Crystal, Symmetry, Case, Functional, Remark, Result, observed
CaMnO2, "C2/m, #12", -0.8% biaxial strain in the (001) plane, rigid-ion Morse (force field), -, E_strained − E_unstrained 1.029 meV atom⁻¹; mean biaxial stress (tension positive) -1.701 GPa, -
HfZrN2, "P-3m1, #164", -, HSE, -, theoretical VBM–CBM gap 0.00 eV, -
YLuO3, P-3m1, on the lattice of LaLuO3, mBJ, -, effective mass of electrons 1.06 mₑ, -
Zn2SSe, "P-4m2, #115", -1.2% uniaxial strain along [001], PET-OMat-S (machine-learned potential), -, E_strained − E_unstrained 0.536 meV atom⁻¹; uniaxial stress σ (positive in tension) -0.638 GPa, -
Nb3Ir, Pm-3n, -, GGA-PBEsol, -, DOS near E_F (about ±0.2 eV) 0.682 states/eV per atom, -
YAlO3, "R-3c, #167", -3.6% uniaxial strain along [0001], PET-OMat-S (machine-learned potential), -, volume 10.1 Å3/atom, unstrained YAlO3 (P63/mmc): volume = 12.34 Å³/atom (diffraction)
hexagonal CdTe, -, -2% biaxial strain in the (0001) plane, DFT-LDA, -, effective mass of electrons 0.06 mₑ, "unstrained CdTe (zincblende, F-43m): electron mass = 0.11 m_e (300 K)"
SrVS3, "P63/mmc, #194", -, r²SCAN+rVV10, -, theoretical VBM–CBM gap 0.00 eV, -
LiMgAuSn, F-43m, -, GGA-PBEsol, -, formation energy from the elements -0.45 eV atom⁻¹, -
α-Ta, -, at 2 GPa, MACE-MPA-0 (machine-learned potential), -, volume 18.1 Å3/atom, Ta (Im-3m) at ambient pressure: volume = 18.01 Å³/atom (diffraction)
VN, "P63/mmc, #194", "+1% biaxial strain in the (0001) plane, other dimensions held", GGA-PBE, -, DOS near E_F (about ±0.2 eV) 0.414 states/eV per atom; average Fermi velocity 2.721 10⁵ m/s; E_strained − E_unstrained 4.373 meV atom⁻¹; mean biaxial stress (tension positive) 7.419 GPa, -
Ti2MnRh, "P4/mmm, #123", -, GGA-PBEsol, -, theoretical VBM–CBM gap 0.00 eV, -
VSSe, -, "sheet, +0.5% biaxial strain in its plane", GGA-PBE, -, work function φ 5.23 eV, -
Cd4SSeTe2, "Pm, #6", at 1 GPa, PW91, doubtful, direction-averaged hole mass m_h (harmonic mean) 0.453 mₑ, -
CoNiI4, C2/m, +2% biaxial strain in the (100) plane, vdW-DF-C09, -, total magnetic moment per atom 0.50 μ_B/atom, -
MgBi, "P-6m2, #187", -2% biaxial strain in the (0001) plane, r²SCAN, doubtful: it relaxed to a cell whose proportions differ from the given one's by over 8%, lowest zone-centre optic mode frequency (negative when imaginary) 126.7 cm⁻¹, -
vacancy-ordered double perovskite K2PtBr6, -, -, AM05, -, volume 31.2 Å3/atom, volume = 30.80 Å³/atom (diffraction)
SnSi7C8, "P3m1, #156", -1.6% biaxial strain in the (0001) plane, r²SCAN, -, E_strained − E_unstrained 10.39 meV atom⁻¹; mean biaxial stress (tension positive) -9.642 GPa, -
fcc Cu, -, -, MEAM (force field), -, polycrystalline longitudinal sound velocity 4.856 km/s; transverse sound velocity v_t of the polycrystalline aggregate 2.400 km/s; Debye temperature (elastic) 352.3 K, "longitudinal speed of sound = 5.01 km/s (298 K), transverse speed of sound = 2325 m/s (fcc), Debye temperature = 340 K (approximate value)"
YScGaN3, I4mm, -, DFT-LDA, -, formation energy from the elements -1.51 eV atom⁻¹, -
15R-ZnS, "R3m, #160", -1% uniaxial strain along [1-100], SevenNet-0 (machine-learned potential), -, E_strained − E_unstrained 0.544 meV atom⁻¹; uniaxial stress σ (positive in tension) -0.851 GPa, -
Sr2HfCrO6, P4/mmm, -, GGA-PBEsol, -, density ρ 6.698 g/cc; average nearest-neighbor distance ⟨d_NN⟩ 2.092 Å; cell parameter a 3.984 Å; c-axis lattice parameter 7.835 Å; average nearest-neighbor distance at the 6-coordinate Hf site 2.016 Å, -
lepidocrocite (HFeO2), Cmcm, -, DFT-LDA, not the ground state, total magnetic moment per atom 1.13 μ_B/atom, -
Cd2HgZn3S6, "P3m1, #156", -, MACE-MPA-0+D3(BJ) (machine-learned potential), -, lowest zone-centre optic mode frequency (negative when imaginary) 20.48 cm⁻¹, -